DFT results

SnSi3Ge4 (space group P3m1)
functional: DFT-PBE
cell parameter a: 4.056 Å
c-axis lattice parameter: 13.40 Å

MgGa2GeN4 (space group Pmm2)
functional: DFT-PBEsol
calculated widest gap in the density of states around E_F: 0.928 eV
calculated HOMO-LUMO gap: 0.928 eV

Co2CrSi(110) surface (space group Fm-3m), 5.9 Å thin film
functional: DFT-PBEsol
surface energy: 2.43 J/m2

MoSTe (space group R3m)
functional: r2SCAN+rVV10
cell volume per atom: 21.5 Å³ per atom

SnGeCr4Si2Se12, freestanding sheet
functional: DFT-PBE
remark: doubtful
ionization potential (IP): 5.66 eV

alpha-MgCl2, freestanding sheet, number of layers: 1
functional: HSE06@PBE
calculated smallest direct gap: 7.432 eV
measured: bulk MgCl2 (R-3m): band gap 9.2 eV

Co (space group Fm-3m)
functional: DFT-PBEsol
remark: doubtful
density of states within about 0.4 eV of the Fermi energy: 1.125 states/eV per atom
elastic stiffness coefficient c12: 195.7 GPa
isotropic Poisson ratio (VRH): 0.289
longitudinal sound velocity v_l (polycrystalline): 6.566 km s⁻¹
measured: C12 160 GPa (298 K), Poisson's ratio 0.337 (β (fcc), 298 K); Co (P63/mmc): longitudinal speed of sound 5.73 km/s (298 K)

gamma-Ta2Ba4O9 (space group P63/m), neutral missing Ba atom (VBa) (site 2 of 3), 30 atoms/cell
functional: DFT-PBEsol
average outward breathing displacement of the defect's nearest neighbours: 0.150 Å
displacement d_max of the most displaced host atom: 0.296 Å

MoHfN2(11-20) surface (space group P-6m2), 5.4 Å thin film
functional: DFT-PBE
density of states within about 0.2 eV of the Fermi energy: 0.237 states/eV per atom

CoNiGeSi (space group Pmc21), (010) surface, 5.7 Å film
functional: DFT-PBE
density of states within about 0.2 eV of the Fermi energy: 0.440 states/eV per atom

Pb3MgCa4Ge4 (space group P-43m)
functional: SevenNet-l3i5 (machine-learned potential)
remark: doubtful: the cell and its end members may not have kept one structure
mixing enthalpy with respect to F-43m CaMgGe and F-43m CaPbGe: -5.084 meV atom⁻¹

Ga4Se3S (space group Cm), freestanding sheet, 4-layer
functional: HSE06@PBE
remark: doubtful
electron affinity: 3.45 eV

TiIn2MgN4(11-20) surface (space group P-6m2), 7.0 Å thin film
functional: DFT-PBEsol
nearest-neighbor distance averaged over all atoms: 2.008 Å
film thickness (nucleus to nucleus): 5.959 Å
shortest interatomic distance: 1.796 Å

Sb2Se2Te (space group R3m), freestanding sheet, number of layers: 1
functional: PBE0@PBE
calculated band-gap energy: 1.61 eV

PtBa2H6(110) surface (space group Cmce), 10.9 Å thin film
functional: DFT (r2SCAN)
ionization potential (IP): 3.79 eV

Cs3HF2 (space group Immm), (001) surface, 19.2 Å film
functional: SCAN
electron affinity: 0.30 eV

MnNbN (space group I41md)
functional: DFT-PBE
formation energy from the elements: -0.43 eV per atom

CdI2-type HfSe2
functional: DFT-PBEsol
remark: doubtful: the gap is so narrow that the bands may be inverted
electron effective mass: 0.38 m_0

cubic AlP(110) surface, 9.7 Å thin film
functional: DFT-PBEsol
nearest-neighbor distance averaged over all atoms: 2.346 Å
film thickness (nucleus to nucleus): 8.111 Å
shortest interatomic distance: 2.323 Å

Ni2STe (space group R3m)
functional: PBE+D3(BJ)
cell volume per atom: 16.6 Å³ per atom

monoclinic Cu2GeS3 (space group Cc), (010) surface, 5.6 Å film
functional: DFT (r2SCAN)
remark: doubtful: it includes the strain energy of another functional's geometry
surface energy: 0.46 J/m2

β-Zr2N2S, neutral Zr self-interstitial (Zr_i), 40 atoms/cell
functional: DFT-PBEsol
calculated HOMO-LUMO gap: 0.000 eV

NbRu2Al (space group Fm-3m), (110) surface, 8.7 Å film
functional: DFT (r2SCAN)
remark: doubtful: it includes the strain energy of another functional's geometry
surface energy: 2.77 J/m2

BiSeI(010) surface (space group Pnma), 6.3 Å thin film
functional: DFT (LDA)
electron affinity: 4.45 eV
measured: BiSeI (Pnma): electron affinity 4.1 eV (film, UPS ionisation energy minus the measured optical gap)

AlCo2Nb(110) surface (space group P4/mmm), 4.0 Å thin film
functional: MACE-MPA-0 (machine-learned potential)
surface energy: 1.96 J/m2

VW3 (space group Cmmm), (010) surface, 6.7 Å film
functional: DFT-PBEsol
density of states within about 0.2 eV of the Fermi energy: 1.008 states/eV per atom

Hg3ZnTe4 (space group P-4m2), Cu substituting for Hg (site 2 of 2), 16.7% Cu
functional: DFT (LDA)
cell parameter a: 4.360 Å
c-axis lattice parameter: 12.62 Å
mean distance between the dopant and its 4 nearest neighbours: 2.501 Å
relative change in volume per atom: -4.843 %

MoSSe (space group P3m1)
functional: hybrid DFT (HSE06)
calculated band-gap energy: 0.80 eV
measured: MoSSe (P3m1): optical gap 1.78 eV (film, 1 layer, 0 K, photoluminescence of the neutral exciton)

SnAgAu2(001) surface (space group Cmcm), 9.8 Å thin film
functional: optB88-vdW
calculated band-gap energy: 0.00 eV

Cd2SSe (space group P4/mmm)
functional: DFT (LDA)
Fermi velocity averaged over the Fermi surface: 3.864 10⁵ m/s

Bi2Sb2S3Te3, freestanding sheet
functional: PBE+D4
calculated widest gap in the density of states around E_F: 0.738 eV
calculated HOMO-LUMO gap: 0.738 eV

PtSn2S2Se4 (space group Cm)
functional: PBE+D3(BJ)
cell parameter a: 12.99 Å
unit-cell parameter b: 3.757 Å
c-axis lattice parameter: 8.563 Å
theoretical density: 6.580 g/cc
nearest-neighbor distance averaged over all atoms: 2.550 Å
conventional-cell β: 101.1 degrees